{"compound": "L12 MgAg3", "space_group": "No. 221", "method": "DFT (LDA)", "remark": "doubtful: it includes the strain energy of another functional's geometry", "formation energy [eV/atom]": -0.17}
{"compound": "tantalum tin telluride TaSnTe4", "space_group": "No. 10", "system": "two-dimensional crystal, 1 layer", "method": "PBE+D3(BJ)", "formation energy [eV/atom]": -0.06}
{"compound": "plumbous fluoride", "space_group": "No. 225", "observed": "formation enthalpy -675.99 kJ/mol, or -2.3354 eV/atom (beta, 298.15 K)", "method": "TPSS", "remark": "doubtful: it includes the strain energy of another functional's geometry", "formation energy [eV/atom]": -2.35}
{"compound": "W4S3Se4Te", "space_group": "No. 8", "method": "MACE-MPA-0 (machine-learned potential)", "remark": "doubtful: it includes the strain energy of another functional's geometry", "formation energy [eV/atom]": -0.57}
{"compound": "tantalum niobium carbide Ta2NbC3", "space_group": "No. 12", "method": "optB88-vdW", "remark": "doubtful: it includes the strain energy of another functional's geometry", "formation energy [eV/atom]": -0.68}
{"compound": "lithium aluminum indium telluride Li2AlInTe4", "space_group": "No. 82", "method": "DFT (LDA)", "remark": "doubtful: it includes the strain energy of another functional's geometry", "formation energy [eV/atom]": -0.63}
{"compound": "monoclinic strontium zinc tungstate", "method": "vdW-DF-C09", "formation energy [eV/atom]": -2.91}
{"compound": "Zr2NbCN2", "space_group": "No. 44", "method": "PET-MAD-S 1.6 (machine-learned potential)", "formation energy [eV/atom]": -1.48}
{"compound": "3R-MoSe2", "space_group": "R3m", "observed": "MoSe2 (P63/mmc): formation enthalpy -234.2 kJ/mol, or -0.8091 eV/atom (powder, 298.15 K, fluorine-combustion calorimetry)", "method": "TPSS", "remark": "doubtful: it includes the strain energy of another functional's geometry", "formation energy [eV/atom]": -0.67}
{"compound": "orthorhombic TiPd martensite", "method": "SevenNet-l3i5 (machine-learned potential)", "formation energy [eV/atom]": -0.57}
{"compound": "ordered Hf0.5Zr0.5Si", "space_group": "No. 11", "method": "DFT-PBE", "formation energy [eV/atom]": -0.88}
{"compound": "tetragonal BaFe2As2", "space_group": "I4/mmm", "method": "DFT-PBE", "remark": "doubtful", "formation energy [eV/atom]": -0.53}
{"compound": "Au2CuSn3 intermetallic", "space_group": "No. 187", "method": "MACE-MPA-0 (machine-learned potential)", "formation energy [eV/atom]": -0.13}
{"compound": "β-gallium monosulfide", "observed": "formation enthalpy -209.3 kJ/mol (298 K)", "method": "PBE+D3(BJ)", "formation energy [eV/atom]": -0.73}
{"compound": "ordered Hf0.5Zr0.5S2", "space_group": "No. 10", "system": "two-dimensional crystal, 1 layer", "method": "DFT-PBEsol", "remark": "doubtful: it includes the strain energy of another functional's geometry", "formation energy [eV/atom]": -1.59}
{"compound": "potassium platinum selenide KPt2Se3", "space_group": "No. 166", "method": "LAK", "formation energy [eV/atom]": -0.80}